Simulation summary

DFT-PBEsol gives tetragonal PdCu2Al3 (P4/mmm) (-1.6% biaxial strain parallel to (001)) a density of electronic states g(E) within roughly 0.2 eV on either side of the Fermi level of 0.219 states/eV per atom and a mean in-plane stress (negative in compression) of -0.469 GPa.
PBEsol+D3(BJ) gives Bi-IV (Cmce) (-1% uniaxial strain along [010]) a density of electronic states g(E) within roughly 0.2 eV on either side of the Fermi level of 0.547 states/eV per atom.
DFT (r2SCAN) gives monoclinic Mn3Pt7 (C2/m) a density of electronic states g(E) within roughly 0.2 eV on either side of the Fermi level of 0.714 states/eV per atom, a spin polarisation in the vicinity of the Fermi level of 13.70 % and a largest local magnetic moment (spin contribution) of 4.088 Bohr magnetons.
r2SCAN+rVV10 predicts that trigonal Ru4CuNi (P3m1) has a density of electronic states g(E) within roughly 0.2 eV on either side of the Fermi level of 0.919 states/eV per atom.
v2-sregTM gives rhombohedral Mg2RhCuO6 (R3) (remark: doubtful: the average over energy may be far from the value at the Fermi level itself, and can even change the other way) a density of electronic states g(E) within roughly 0.2 eV on either side of the Fermi level of 0.577 states/eV per atom.
hybrid DFT (HSE06) gives VB3 (R-3m) (+1.6% uniaxial strain along [1-100]) a density of electronic states g(E) within roughly 0.2 eV on either side of the Fermi level of 0.095 states/eV per atom.
LDA (VWN) gives tetragonal TiRhCu2 (I4/mmm) (+3% strain along the [100] axis, no transverse cell relaxation) a density of electronic states g(E) within roughly 0.2 eV on either side of the Fermi level of 0.442 states/eV per atom and an average v_F of 3.681 10⁵ m/s.
DFT-PBEsol gives tetragonal La5SbBi4 (I4/m) (uniaxially strained by +1% along [001]) a density of electronic states g(E) within roughly 0.2 eV on either side of the Fermi level of 0.147 states/eV per atom, a ΔE vs. the undeformed cell of 1.357 meV atom⁻¹ and a σ (uniaxial, tension positive) of 1.244 GPa.
hybrid DFT (HSE06) gives TaSi2 (Cmcm) (on the lattice of ZrSi2) a density of electronic states g(E) within roughly 0.2 eV on either side of the Fermi level of 0.358 states/eV per atom.
v2-sregTM gives MoMn2Al5 (I4/mmm) a density of electronic states g(E) within roughly 0.2 eV on either side of the Fermi level of 0.508 states/eV per atom, a spin polarisation in the vicinity of the Fermi level of 4.40 % and a largest local magnetic moment (spin contribution) of 2.185 Bohr magnetons.
DFT (LDA) gives trigonal HfPtSe2Te2 (P3m1) (constrained to the TiPtSe2Te2 lattice) a density of electronic states g(E) within roughly 0.2 eV on either side of the Fermi level of 0.219 states/eV per atom.
DFT (LDA) gives cubic Laves phase HoAl2 (uniaxially strained by +3.6% along [001]) (remark: not the ground state) a density of electronic states g(E) within roughly 0.2 eV on either side of the Fermi level of 5.462 states/eV per atom, a spin polarisation in the vicinity of the Fermi level of -88.85 % and a largest local magnetic moment (spin contribution) of 3.551 Bohr magnetons. When unstrained HoAl2 (Fd-3m) is measured, the ordered moment is 8.6 μB (for Ho, polarized neutron diffraction).
vdW-DF2 predicts that hexagonal YPd2Al (P63/mmc) (-1% biaxial strain parallel to (0001)) has a density of electronic states g(E) within roughly 0.2 eV on either side of the Fermi level of 0.547 states/eV per atom.
DFT-PBEsol gives Pd2Pt6In (Imm2) (+0.75% biaxial strain in the (100) plane) a density of electronic states g(E) within roughly 0.2 eV on either side of the Fermi level of 1.030 states/eV per atom, a ΔE vs. the undeformed cell of 1.116 meV atom⁻¹ and a mean in-plane stress (negative in compression) of 1.452 GPa.
DFT (LDA) predicts that RePd6Au2 (C2/m) (+1% biaxial strain in the (010) plane) has a density of electronic states g(E) within roughly 0.2 eV on either side of the Fermi level of 1.183 states/eV per atom.
DFT-PBEsol predicts that tetragonal Mn2Mo3Pt2Ni3 (P4/mmm) has a density of electronic states g(E) within roughly 0.2 eV on either side of the Fermi level of 0.877 states/eV per atom and a spin polarisation in the vicinity of the Fermi level of -5.82 %.
AM05 gives orthorhombic TiTaRe3 (Fmm2) a density of electronic states g(E) within roughly 0.2 eV on either side of the Fermi level of 0.621 states/eV per atom.
DFT (r2SCAN) predicts that tetragonal NbW7 (P4/mmm) has a density of electronic states g(E) within roughly 0.2 eV on either side of the Fermi level of 0.343 states/eV per atom.
WC predicts that tetragonal CoNi2Pd (P4/mmm) (+2% biaxial strain parallel to (001)) has a density of electronic states g(E) within roughly 0.2 eV on either side of the Fermi level of 1.139 states/eV per atom, an average v_F of 2.984 10⁵ m/s, a spin polarisation in the vicinity of the Fermi level of -68.32 % and a largest local magnetic moment (spin contribution) of 1.882 Bohr magnetons.
DFT (r2SCAN) gives monoclinic MgAu2Zn6 (C2/m) a density of electronic states g(E) within roughly 0.2 eV on either side of the Fermi level of 0.260 states/eV per atom.
MS0 gives CsCl-type YbZn a density of electronic states g(E) within roughly 0.2 eV on either side of the Fermi level of 0.470 states/eV per atom and an average v_F of 6.922 10⁵ m/s.
DFT (r2SCAN) predicts that rhombohedral PtAg (R-3m) (at 7.5 GPa) has a density of electronic states g(E) within roughly 0.2 eV on either side of the Fermi level of 0.585 states/eV per atom and an average v_F of 6.094 10⁵ m/s.
hybrid DFT (HSE06) gives orthorhombic titanium monoboride (Pnma) ((010) plane strained biaxially by +2.4%, remaining dimensions unchanged) a density of electronic states g(E) within roughly 0.2 eV on either side of the Fermi level of 0.355 states/eV per atom, a ΔE vs. the undeformed cell of 20.80 meV atom⁻¹ and a mean in-plane stress (negative in compression) of 12.48 GPa.
BEEF-vdW gives rhombohedral TaV2C2 (R-3m) (-0.8% biaxial strain parallel to (11-20)) a density of electronic states g(E) within roughly 0.2 eV on either side of the Fermi level of 0.523 states/eV per atom.